With PBE, we obtain for the bismuth ruthenium iron oxide Bi2RuFeO6 [R3, no. 146] ((0001) biaxial strain, ε = +1%) (remark: doubtful) a volume of 12.9 Å³ per atom.
With PBE, we obtain for the hafnium titanium nitride HfTiN2 [P-6m2, no. 187] ((11-20) biaxial strain, ε = -3%) a density of states within about 0.2 eV of the Fermi level of 0.219 states/eV per atom.
With PBE, we obtain for Y2Ga2AlInN6 [P1, no. 1] ((001) biaxial strain, ε = +0.8%) a hole mass (harmonic mean over directions) of 1.562 m_e, an energy relative to the unstrained cell of 1.365 meV/atom and a mean in-plane stress, positive in tension of 1.952 GPa.
With PBE, we obtain for the gallium aluminum antimonide GaAl4Sb5 [Cm, no. 8] ((100) biaxial strain, ε = -2.4%) a computed band gap of 0.75 eV. In experiments on Al0.8Ga0.2Sb (alloy, F-43m), the band gap is 1.49 eV (300 K, cast ingot, p-type 8.6e17 to 2.8e18 cm-3, optical).
With PBE, we obtain for the barium nickel arsenide BaNi2As2 [C2/m, no. 12] ((001) biaxial strain, ε = +1.2%) a density of states within about 0.2 eV of the Fermi level of 0.724 states/eV per atom.
Calculations on LaGa3 [Pm-3m] with PBEsol (remark: without LO-TO splitting) yield a highest zone-center phonon of 176 cm⁻¹.
Calculations on WSeTe [P6_3mc, no. 186] with PBE+D3(BJ) yield a lattice constant a of 3.387 Å, a lattice constant c of 13.24 Å, a density of 9.858 g/cm³, a mean distance to the nearest neighbour of 2.603 Å, a shortest distance from Se to its first shell of neighbours of 2.545 Å and a longest distance from Se to its first shell of neighbours of 2.545 Å.
With r2SCAN, we obtain for Ge2BiSbTe5 [Cm, no. 8] ((001) in-plane biaxial strain of -2.25%, no out-of-plane cell relaxation) an energy relative to the unstrained cell of 10.50 meV/atom and a mean in-plane stress, positive in tension of -2.364 GPa.
Calculations on Mg2HgS2Se [Cm, no. 8] with LDA yield a static dielectric constant of 9.6.
With EAM (force field), we obtain for Fe2PtNi5 [Pmmm] (-3.6% biaxial strain in the (100) plane) an energy relative to the unstrained cell of 17.75 meV/atom and a mean in-plane stress, positive in tension of -7.755 GPa.
With r2SCAN, we obtain for Ga4P2AsSb [Amm2, no. 38] (-1.5% strain applied along the [100] axis) an energy relative to the unstrained cell of 2.082 meV/atom and a uniaxial stress, positive in tension of -1.944 GPa.
With PBE+D3(BJ), we obtain for SnSeTe [P3m1, no. 156] a bulk modulus of 56 GPa.
With PBE, we obtain for LaNiIn3 intermetallic [Pm-3m, no. 221] a lattice constant a of 7.032 Å.
With r2SCAN, we obtain for ZnTiCS [R3m, no. 160] a volume of 16.5 Å³ per atom.
Calculations on MgCdZn2S4 [P3m1] (+1.5% biaxial strain in the (0001) plane) with PBEsol yield an electron effective mass of 0.17 electron masses.
Calculations on ThCd2 intermetallic [P6/mmm, no. 191] with LDA yield a formation energy of -0.22 eV per atom.
With r2SCAN, we obtain for the tungsten molybdenum nitride WMo2N3 [P-3m1, no. 164] a density of states within about 0.4 eV of the Fermi level of 0.439 states/eV per atom.
With PBE, we obtain for the titanium nickel silicide TiNiSi4 [P2/c, no. 13] (external pressure of 2.5 GPa) a density of states within about 0.4 eV of the Fermi level of 0.344 states/eV per atom.
With PBEsol, we obtain for wolframite-type MgWO4 [P2/c, no. 13] ((100) biaxial strain, ε = +1.6%) a computed smallest direct gap of 3.326 eV. In the lab, MgWO4 (P2/c) shows an optical gap of 4.17 eV (at an unstated temperature, by ultraviolet–visible spectroscopy, on a sample made by solid-state reaction).
Calculations on AlInN2 [P4/nmm] with PET-OMAD-S (machine-learned potential) yield an elastic constant C44 of 138.2 GPa, a Poisson's ratio (Hill average) of 0.233, a longitudinal speed of sound in a polycrystal of 7.375 km/s, a transverse speed of sound in a polycrystal of 4.351 km/s and an elastic Debye temperature of 652.7 K.
Calculations on Ca4Al2TaNbO12 [I4/mmm, no. 139] with LDA (remark: doubtful: it includes the strain energy of another functional's geometry) yield a formation energy of -3.53 eV per atom.
With PBE+D4, we obtain for α-quartz SiO2 [P3121] (+1.5% biaxial strain in the (0001) plane, other dimensions held) (remark: doubtful) a hole mass (harmonic mean over directions) of 3.785 m_e.
With PBEsol, we obtain for CuPt-ordered Ga2PAs an energy relative to the P3m1 order with 17% unlike pairs of 0.168 meV/atom.
With PBE, we obtain for SbBa3 [Fm-3m, no. 225] a volume of 42.3 Å³ per atom.
Calculations on the barium manganese antimonide BaMn2Sb2 [I4/mmm, no. 139] (-2.4% strain applied along the [110] axis) with PBEsol (remark: not the ground state) yield a lattice constant a of 4.390 Å, a lattice constant c of 12.78 Å, a density of 6.618 g/cm³, a mean distance to the nearest neighbour of 2.817 Å, a shortest distance from Mn to its first shell of neighbours of 2.641 Å and a longest distance from Mn to its first shell of neighbours of 2.641 Å. Measurements on unstrained BaMn2Sb2 (tetragonal ThCr2Si2-type, I4/mmm) find a = 4.397, c = 14.33 Å (single crystal, 300 K, single-crystal XRD).
With PBEsol, we obtain for SnGa intermetallic [P6_3mc, no. 186] a volume of 27.7 Å³ per atom.
With PET-OMat-S (machine-learned potential), we obtain for RuCo5Ni intermetallic [Cm, no. 8] (+1.2% strain applied along the [010] axis) a volume of 11.4 Å³ per atom.
Calculations on Au2CoSn [P-6m2] with PBEsol (remark: not the ground state) yield a formation energy of 0.32 eV per atom.
Calculations on the lanthanum ruthenium aluminum oxide La2RuAlO6 [P4/mmm, no. 123] with RPBE yield a density of states within about 0.2 eV of the Fermi level of 0.281 states/eV per atom, a spin polarisation near the Fermi level of -28.92 % and a largest spin moment on one atom of 0.550 μB.
Calculations on CO2 [P3_221, no. 154] (external pressure of 10 GPa) with PBEsol yield a change in volume of -4.639 %.
With SCAN, we obtain for a 2D sheet of TiPt2S2Se4 (uniaxial ε = -1% along the shortest lattice translation) (remark: doubtful) an electron affinity of 4.87 eV.
Calculations on TiSiC2 [P3m1, no. 156] (-0.8% strain applied along the [11-20] axis) with PBEsol yield an energy relative to the unstrained cell of 0.762 meV/atom and a uniaxial stress, positive in tension of -2.305 GPa.